When inverse Heusler Mn2RhGa (space group F-43m) is calculated with r2SCAN, the mass per unit volume is 8.43 g/cm3, the cohesive energy is 4.11 eV atom⁻¹ and the D(EF) is 0.55 per eV per atom.

We ran the Hubbard-I limit (on PBEsol, with multiplets scaled to measurement) on fergusonite-type europium orthotantalate and found that its valence-band-to-4f charge-transfer energy is 3.48 eV and its rare-earth valence (Hubbard-I) is 3.